Calculated properties

Compound	Symmetry	Theory	Remark	m_spin(Mn) [μ_B]	lab value
MnGa₄ intermetallic	Im3̄m	rVV10	-	1.16	ordered moment = 0.8 μB (for Mn, at 1.5 K, by neutron powder diffraction, on a polycrystal)
orthorhombic TbMnO₃	-	DFT (r2SCAN)	4f moments left out	3.23	ordered moment = 3.9 μB (single crystal, for Mn, 15 K, neutron diffraction)